Calculated properties

With r2SCAN+D3(BJ)-ATM, we obtain for PAsO4 in Cmcm an average volume per atom of 12.0 Å^3/atom. In the lab, PAsO4 (Pnma) shows a volume of 12.71 Å³/atom (diffraction).

Calculations on ZrSiH3 in Cmcm with PET-OMat-S (machine-learned potential) yield an average volume per atom of 9.7 Å^3/atom.